| compound | space group | system | method | result | experiment |
|---|---|---|---|---|---|
| ordered Hf0.5Ti0.5O2 | Pm | - | MACE-MPA-0 (machine-learned potential) | Voigt–Reuss–Hill shear modulus 60.78 GPa; E_VRH 162.9 GPa; Poisson's ratio ν_H in the Hill approximation 0.340; aggregate compressional wave velocity V_P 5.723 km/s; isotropic aggregate V_S 2.819 km/s; Debye temperature from elastic constants 430.2 K | - |
| Cu3Au-type CrPt3 | - | -1.5% (110) biaxial strain | BEEF-vdW | net spin moment 0.69 μ_B/atom | unstrained Cr0.25Pt0.75 (Pm-3m): saturation moment per atom 0.63 μB (spontaneous magnetization) |